H₅Li₂Ni₂ (001) (P4/mmm) | r²SCAN (remark: on the NiH2 side of (001), next to Ni) | r2SCAN activation energy for dissociation of adsorbed H₂: 0.68 eV | DFT-r2SCAN reaction barrier for H₂ dissociation starting from the free molecule and clean surface: 0.285 eV | dissociative chemisorption energy of H₂ with fragments on neighbouring sites at the r²SCAN level: -0.01 eV | transition-state energy ETS for dissociative adsorption of H₂ (r²SCAN): 0.29 eV
Gd3GaO (Pm-3m) | r2SCAN+rVV10 | K0: 89 GPa
monoclinic C₃N₆Tm₂ (100) | r2SCAN+rVV10 | specific surface energy: 0.65 J/m^2
Co₄Ge₆In (I4̄2m) | r²SCAN | volume per atom: 14.9 Å³ per atom
FO₄Ti₃ (C2/m) | r²SCAN | K0: 153 GPa
ClFeMoO₄ (P4/nmm) | r2SCAN+U+rVV10 | E_form: -1.67 eV atom⁻¹
BaLaO (P4/nmm) | r2SCAN+rVV10 (remark: the magnetic order is undecided) | magnetic moment per atom: 0.23 μB/atom
O₄SiZn₂ (I4̄2d), Nᵢ | the study of a defect (r2SCAN, against HSE06's band edges) | E_form (mid-gap Fermi level, growth conditions favoring the defect): 5.45 eV | interstitial E_f at EF = Eg/2 (elemental chemical potential): 4.42 eV
CoO₆Pt₃ (Cmmm) | r2SCAN+U+rVV10 | E_form: -0.85 eV atom⁻¹
beta-Ga₂Se₃ (100) (Cc) | r2SCAN+rVV10 (remark: may be polar) | specific surface energy: 0.62 J/m^2
Mg₁₇MoO₂₇Zn₉ (R3m) | r²SCAN | shear modulus: 94 GPa | elastic modulus: 237 GPa
Mo5GeB2 (I4/mcm) | LDA | volume per atom: 12.4 Å³ per atom
HoVO4 (I41/amd) | derived from HSE06, and from the study of self-trapping (r2SCAN+rVV10, with the carrier's self-interaction removed), with any spin-orbit correction (remark: 4f levels left out) | computed Eg (incl. any SOC shift) − STH level depth: 3.66 eV
As₃Ca₂Pt₇Sc (116) (I4̄m2) | r2SCAN+rVV10 | WF: 4.57 eV
CoFeSb₄ (P2/m) | r²SCAN | highest magnetic moment on any atom: 1.23 μ_B | magnetization: 0.01 T | magnitude of the spin polarization at the Fermi level: 52 % | E(lowest non-FM order) − E(FM): -17 meV per magnetic atom
B2 RhGa (Pm-3m) | r²SCAN | volume per atom: 13.5 Å³ per atom; vs experimental value: volume = 13.55 Å³/atom (diffraction)
BiGaO3 (Pnma) | r2SCAN+U+rVV10, without spin-orbit coupling, over all directions | conduction-band effective mass: 0.83 mₑ
durangite (AlAsFNaO₄) | TASK | computed Eg^dir − Eg (TASK): 0.00 eV
orthorhombic Ba₂In₂O₅, gap: G0W0, wavelength: 589, thickness: 500 | r2SCAN with independent particles and G0W0's gap, where absorption reaches 1 per μm (remark: 0.80 eV above the gap) | threshold energy hν for an absorption coefficient of 1 per micron: 3.37 eV
CaCd₇O₈ (P6̄m2) | r²SCAN | volume per atom: 15.4 Å³ per atom
Al₄FeY (Pmma) | r²SCAN | K0: 93 GPa
PSc₂Tl (101̄4) (R3̄m) | the study of adsorption in HSE06 (starting from r2SCAN's structures) | O adsorption energy (HSE06): -1.39 eV | S adsorption energy (HSE06): -1.91 eV | ΔΔE_ads(O − S) from HSE06 hybrid DFT: 0.52 eV
Ga₂₀O₄₈Sc₁₁Tc (F222) | r2SCAN0 (remark: the magnetic order is undecided) | highest magnetic moment on any atom: 2.65 μ_B | magnetization: 0.06 T
La₂O₅Re (I4/m) | GGA-PBEsol | E_form: -2.88 eV atom⁻¹